DFT results

Within HSE06, TiSi₅C₆ (space group P3m1) is found to have a computed smallest direct gap of 2.314 eV and a hole mass (harmonic mean over directions) of 0.727 m_e. Within HSE06+D3(BJ), VWO₅ (space group P4/n) is found to have a shear modulus (Hill average) of 33.60 GPa, a Young's modulus (Hill average) of 73.35 GPa, an elastic constant C11 of 119.4 GPa, an elastic constant C12 of -16.43 GPa, an elastic constant C13 of 14.36 GPa and an elastic constant C33 of 33.26 GPa. Within PET-OMat-S (machine-learned potential), CdZr₂N (space group R3m) is found to have a lowest optical phonon at the zone centre (negative if imaginary) of 77.75 cm⁻¹. VAu₅ (space group P2/m) was studied in HSE06, where its computed band gap equals 0.00 eV. NaAlSnO₄ (space group I4̄) was studied in MACE-MPA-0 (machine-learned potential), where its shear modulus (Hill average) equals 22.42 GPa, its Young's modulus (Hill average) equals 57.06 GPa, its elastic constant C11 equals 78.62 GPa, its elastic constant C12 equals 22.52 GPa, its elastic constant C13 equals 31.93 GPa and its elastic constant C33 equals 50.67 GPa. Within MACE-MPA-0 (machine-learned potential), Y₂Au₂Te (space group P6̄m2) is found to have a lowest optical phonon at the zone centre (negative if imaginary) of 37.96 cm⁻¹. GaAl5N6 (space group P3m1) was studied in mBJ, where its computed band gap equals 4.27 eV. Within r2SCAN+D3(BJ), BaRaCaTeO6 (space group F-43m) is found to have a volume of 15.0 Å³ per atom. Within GAM, Pb₂CdSeSTe (space group Cm) (remark: doubtful: it relaxed to a cell whose proportions differ from the given one's by over 8%) is found to have a volume of 32.7 Å³ per atom. ordered Cd₀.₃₇₅Hg₀.₂₅Zn₀.₃₇₅S (space group P3m1) (at 1.5 GPa) was studied in HSE06, where its change in volume equals -2.247 %. GdPdZn₂Al (space group Imm2) was studied in MACE-MPA-0 (machine-learned potential), where its volume equals 18.9 Å³ per atom. Ca2IrB (space group R3m) was studied in PBEsol, where its bulk modulus equals 56 GPa. kotulskite (palladium monotelluride) ((0001) biaxial strain, ε = +0.5%) was studied in rev-vdW-DF2, where its computed band gap equals 0.00 eV. Measurements on unstrained PdTe (P63/mmc) find a band gap of 0 eV (a metal, no gap). Within HISS, Fe₆TlGe (space group P4/mmm) (remark: doubtful: it relaxed to a cell whose proportions differ from the given one's by over 8%) is found to have a volume of 14.6 Å³ per atom. AgCd₂InS₄ (space group I4̄2m) ((001) biaxial strain, ε = -3%) was studied in PET-OMat-S (machine-learned potential) (remark: without LO-TO splitting), where its highest zone-center phonon equals 300 cm⁻¹. ordered Sn₀.₂₅Ge₀.₂₅Si₀.₅O₂ (space group P2/m) was studied in PBEsol, where its bulk modulus equals 251 GPa. Within BEEF-vdW, SrMn₂F₆ (space group P3̄1m) is found to have a formation energy of -3.08 eV per atom. Within HSE06, MgAg₂SiTe₄ (space group I4̄2m) ((100)-plane biaxial strain: -3%, cell clamped out of plane) is found to have a computed band gap of 1.52 eV. Within M05-2X, CsRbK₂ZnAs₂ (space group R3m) is found to have a computed band gap of 3.01 eV. Within HSE06, La4CuIn3 (space group Pmm2) (-1% uniaxial strain along [010]) is found to have a density of states within about 0.2 eV of the Fermi level of 0.716 states/eV per atom, an energy relative to the unstrained cell of 0.386 meV/atom and a uniaxial stress, positive in tension of -0.412 GPa. Within HSE06+BSE, CdSeO4 (space group Pmn21) is found to have a refractive index at 589 nm with excitons of 1.893. Within r2SCAN+D3(BJ)-ATM, wurtzite beryllium oxide (space group P6₃mc) (shear strain of +6.75% between the [11̄00] and [112̄0] directions) is found to have a computed smallest direct gap of 8.405 eV. As measured, unstrained BeO (wurtzite, P63mc) has a band gap of 10.6 eV. Hf₂TiTe₃H₆ (space group Cm) was studied in r2SCAN, where its volume equals 13.4 Å³ per atom. AgCd₂GaSe₄ (space group I4̄2m) was studied in PBEsol, where its bulk modulus equals 56 GPa. rock-salt LaSe (space group Fm-3m) was studied in PBEsol, where its computed band gap equals 0.00 eV. In the lab, LaSe (Fm-3m) shows a band gap of 0 eV (NaCl type, a metal, no gap). Within PET-OMAD-S (machine-learned potential), ordered CsAgCdTe₁.₅Se₀.₅ (space group C2) is found to have a lowest optical phonon at the zone centre (negative if imaginary) of 31.43 cm⁻¹. SrZn2O3 (space group Immm) was studied in r2SCAN+D4, where its formation energy equals -2.10 eV per atom. ordered LiIn₀.₅Ga₀.₅Se₂ (space group I4̄2m) was studied in r2SCAN, where its formation energy equals -1.04 eV per atom. SrCaZn (space group P4/nmm) was studied in HSE06, where its formation energy equals -0.08 eV per atom. LiSbS₂ (space group Pnma) was studied in SevenNet-0+D3(BJ) (machine-learned potential), where its lowest optical phonon at the zone centre (negative if imaginary) equals 17.24 cm⁻¹. Ga₄PNSb₂ (space group Amm2) was studied in SCAN+rVV10, where its computed band gap equals 0.00 eV. Within r2SCAN, Ta₂Al₃ (space group Fdd2) is found to have a phonon-limited resistivity at 300 K of 89.1 μΩ cm.